DFT results

BaBe2O3 [R-3m] was studied in r²SCAN+rVV10, where its V/N equals 12.8 Å^3/atom. tetragonal Lu3CaO2N2 [No. 123] was studied in PBE, where its V/N equals 13.4 Å^3/atom. monoclinic Y2SiO5 [No. 14] was studied in PBEsol, where its V/N equals 12.3 Å^3/atom. When Y2SiO5 (C2/c) is measured, the volume is 13.83 Å³/atom (diffraction). monoclinic Pb2TlO2Br3 [No. 12] was studied in r²SCAN+rVV10, where its V/N equals 24.8 Å^3/atom. Cs3Cu8Se6 [C2/m] was studied in r2SCAN, where its V/N equals 22.5 Å^3/atom. Experiment gives Cs3Cu8Se6 (C2/m) a volume of 22.98 Å³/atom (diffraction). monoclinic Ga2I3 [No. 14] was studied in HSE06+D3, where its V/N equals 36.1 Å^3/atom. Experiment gives it a volume of 37.40 Å³/atom (diffraction). cubic Li3NaH4 [No. 221] was studied in r2SCAN, where its V/N equals 9.8 Å^3/atom. Within r2SCAN, tetragonal Cu4Np2As5 [No. 139] is found to have a V/N of 18.1 Å^3/atom. Within r2SCAN, orthorhombic GaPdCl5 [No. 52] is found to have a V/N of 27.6 Å^3/atom. trigonal TaTi2AgS6 [No. 156] was studied in r²SCAN+rVV10, where its V/N equals 19.0 Å^3/atom. monoclinic Ti4N5 [No. 12] was studied in r2SCAN, where its V/N equals 10.4 Å^3/atom. Within PBEsol, monoclinic W2Tb2Ge2C [No. 12] is found to have a V/N of 17.8 Å^3/atom. Within PBE, rhombohedral Al10Ba7 [No. 166] is found to have a V/N of 30.6 Å^3/atom. Within r2SCAN, orthorhombic Zr3YSi4 [No. 59] is found to have a V/N of 18.6 Å^3/atom. TiAl3-type InPd3 [No. 139] was studied in r²SCAN+rVV10, where its V/N equals 15.8 Å^3/atom. orthorhombic Hg2MgBaS4 [No. 23] was studied in r²SCAN+rVV10, where its V/N equals 25.9 Å^3/atom. Within r2SCAN, tetragonal Cu2ZrGe2 [No. 139] is found to have a V/N of 15.4 Å^3/atom. orthorhombic AlMgLaS4 [No. 40] was studied in PBEsol, where its V/N equals 22.1 Å^3/atom. Within r²SCAN+rVV10, tetragonal SrBaNa2As2 [No. 129] is found to have a V/N of 28.4 Å^3/atom. Within r2SCAN, NdRh2In7 [P4/mmm] is found to have a V/N of 23.3 Å^3/atom. Within HSE06, rhombohedral Be12HgS13 [No. 146] is found to have a V/N of 15.0 Å^3/atom. Within r2SCAN, orthorhombic BiYO2Br2 [No. 51] is found to have a V/N of 21.5 Å^3/atom. Within r2SCAN, La3Fe2Si2P [I4/mmm] is found to have a V/N of 23.3 Å^3/atom. Zr6CI12 [R-3] was studied in r²SCAN+rVV10, where its V/N equals 32.5 Å^3/atom.